Calculated properties

| crystal | space group | system | theory | remark | result | expt. |
|---|---|---|---|---|---|---|
| Zr4HfO10 | Immm | at 3 GPa | hybrid DFT (HSE06) | - | computed band gap 5.05 eV | - |
| Ca2ZrTiO6 | P4/mmm | - | DFT-PBEsol | - | mean electron mass 0.58 m_e | - |
| lithium calcium antimonide LiCaSb | P4/nmm | (001) biaxial strain, ε = +3% | DFT-PBEsol | without LO-TO splitting | top optical phonon 372 cm-1 | - |
| copper nickel selenide CuNiSe2 | P3m1 | (0001) biaxial strain, ε = -2% | DFT (LDA) | - | density of states within about 0.4 eV of the Fermi level 0.537 states/eV per atom | - |
| alpha-Sn | - | - | DFT (LDA) | - | volume 33.0 Å³/atom | volume 34.19 Å³/atom (diffraction) |
| As2Ga4PSb | Pm | - | GFN1-xTB (tight binding) | - | volume 24.8 Å³/atom | - |
| CaTlBi intermetallic | F-43m | - | DFT (r2SCAN) | - | lowest optical phonon at the zone centre (negative if imaginary) 74.29 cm⁻¹ | - |
| titanium vanadium oxide TiVO4 | I-4m2 | (001) biaxial strain, ε = +1.2% | DFT (LDA) | - | density of states within about 0.2 eV of the Fermi level 0.514 states/eV per atom; spin polarisation near the Fermi level 80.84 %; largest spin moment on one atom 0.592 μB; energy relative to the unstrained cell 3.089 meV/atom; mean in-plane stress, positive in tension 4.071 GPa | - |
| Al2AsP | R3m | same cell size and shape as Ga2PAs | GFN1-xTB (tight binding) | - | elastic constant C44 27.04 GPa; Poisson's ratio (Hill average) 0.228; longitudinal speed of sound in a polycrystal 5.490 km/s; transverse speed of sound in a polycrystal 3.257 km/s; elastic Debye temperature 376.8 K | - |
| BFeKO3 | P212121 | - | DFT (r2SCAN) | - | largest spin moment on one atom 3.610 μB | - |
| GeSi2 | Cm | +1.5% uniaxial deformation along [001] | GFN1-xTB (tight binding) | doubtful: the gap is so narrow that the bands may be inverted | mean electron mass 0.31 m_e | - |
| BiSb3SeTe5 | R3m | -3% uniaxial strain along [1-100] | PET-MAD-S 1.6+D3(BJ) (machine-learned potential) | - | volume 31.9 Å³/atom | - |
| indium gallium selenide In5GaSe6 | - | two-dimensional crystal, -0.75% equibiaxial in-plane strain | DFT-PBEsol | doubtful | electron affinity 4.30 eV | - |
| thallium copper hafnium selenide TlCu3HfSe4 | P-43m | - | DFT-PBEsol | - | hole mass (harmonic mean over directions) 0.750 m_e | - |
| Ga3P2Sb | P3m1 | - | PBE+D3(BJ) | doubtful | elastic constant C13 35.77 GPa; elastic constant C33 142.3 GPa; elastic constant C44 35.11 GPa | - |
| Zn2AsBr | R3m | - | DFT (r2SCAN) | without LO-TO splitting | top optical phonon 268 cm-1 | - |